Calculated properties

LaYMgAl in P4mm, #99, with the lattice vectors of LaYAgAl
functional: HSE06 hybrid DFT
calculated bandgap: 0.0 eV

MgCdCl2 in C2/m
functional: rVV10
lowest optical-branch frequency at the BZ center (negative for an imaginary mode): 16.69 cm-1

BaPbZr2O6 in Amm2, #38
functional: r2SCAN meta-GGA
remark: doubtful
average electron effective mass: 0.71 m_e

Fe2Ni3Cu in P4/mmm, +1.5% biaxial strain in the (110) plane
functional: DFT (PBEsol)
mean atomic volume: 11 Å³/atom

WMo2TiSe8 in P3m1, +1.2% uniaxial strain along [11-20]
functional: GFN1-xTB (tight binding)
remark: doubtful: it relaxed to a cell whose proportions differ from the given one's by over 8%
mean atomic volume: 20 Å³/atom

Mn5B2 in C2/c, +3% uniaxial strain along [010], other dimensions held
functional: HSE06 hybrid DFT
remark: doubtful: the result may owe much to the strain of another method's geometry
density of states N(E) averaged over approximately EF ± 0.4 eV: 0.308 states/eV per atom
spin polarization near the Fermi level: -22.32 %
largest atomic spin magnetic moment: 3.231 μB

Xe in Im-3m, #229, P = 1.5 GPa
functional: TPSSh
calculated direct band gap: 7.461 eV
measured: Xe (Fm-3m) at ambient pressure: optical gap 8.36 eV (n=1 exciton in VUV absorption)

Pd3Mg7 in Im-3m
functional: PET-OMat-S (machine-learned potential)
polycrystalline longitudinal elastic wave velocity vl: 4.521 km s⁻¹
transverse sound velocity vt of the polycrystalline aggregate: 2.122 km s⁻¹
elastic-constant Debye temperature TD: 260.6 K

GeS in Fm-3m, #225, with the lattice vectors of GeSe
functional: SCAN
calculated direct band gap: 0.369 eV
measured: unstrained GeS (Pnma): smallest direct gap 1.6 eV (single crystal, room-temperature absorption)

NaTaF6 in P42/mcm, #132, shear strain of +4.5% between the [001] and [110] directions
functional: HSE06 hybrid DFT
calculated direct band gap: 8.477 eV
harmonic mean of the directional hole effective masses: 4.925 m_e
E_strained − E_unstrained: -0.104 meV per atom
shear stress: -0.005 GPa

BaAg2SnSe2Te2 in Fmm2
functional: PET-OMAD-S (machine-learned potential)
E_form: -0.6 eV atom⁻¹

Ag3Cu5 in Cm, #8, with the lattice vectors of Ag3Al5
functional: HISS
calculated bandgap: 0.0 eV

PtSeO4 in Cmcm, #63
functional: DFT (PBEsol)
lowest optical-branch frequency at the BZ center (negative for an imaginary mode): 75.03 cm-1

CTe2 in Pnma, #62
functional: HSE06+D3(BJ)
average electron effective mass: 0.79 m_e

SrCoNi3O8 in R-3m, #166
functional: DFT (PBEsol)
remark: without LO-TO splitting
highest-frequency Γ mode without LO–TO splitting: 609 cm-1

In4NPAs2 in P3m1, #156, P = 2 GPa
functional: TM
density of states N(E) averaged over approximately EF ± 0.2 eV: 0.098 states/eV per atom

K2Al3 in I4/mmm, #139
functional: HSE06 hybrid DFT
calculated direct band gap: 0.866 eV

Mg3Zn3SeTe5 in P3m1
functional: PET-MAD-S 1.6 (machine-learned potential)
C44: 13.66 GPa
Voigt-Reuss-Hill Poisson ratio ν_VRH: 0.311
polycrystalline longitudinal elastic wave velocity vl: 3.755 km s⁻¹
transverse sound velocity vt of the polycrystalline aggregate: 1.966 km s⁻¹
elastic-constant Debye temperature TD: 210.6 K

C2As4O4Se3 in C2/c, #15
functional: optPBE-vdW
calculated direct band gap: 0.653 eV

WCo2 in C2/m
functional: DFT (PBEsol)
calculated density: 14.18 g/cm^3
average nearest-neighbour interatomic distance: 2.486 Å
length of lattice vector a: 8.059 Å
unit cell dimension b: 3.584 Å
length of lattice vector c: 5.124 Å
interaxial angle β in the conventional cell: 107.3 °

Ti4NbW3Cu4 in P-1, #2, P = 2.5 GPa
functional: r2SCAN meta-GGA
length of lattice vector a: 6.299 Å
unit cell dimension b: 6.301 Å
length of lattice vector c: 9.363 Å
calculated density: 10.34 g/cm^3
average nearest-neighbour interatomic distance: 2.627 Å
shortest center-to-vertex distance in the Nb coordination polyhedron: 2.710 Å

La4Zn2Ga in R-3m, #166
functional: HSE06 hybrid DFT
calculated bandgap: 0.0 eV

PdPt2 in C2/m, #12
functional: EAM (force field)
mean atomic volume: 15 Å³/atom

InBP2 in P-4m2, #115
functional: MACE-MPA-0 (machine-learned potential)
E_form: 0.0 eV atom⁻¹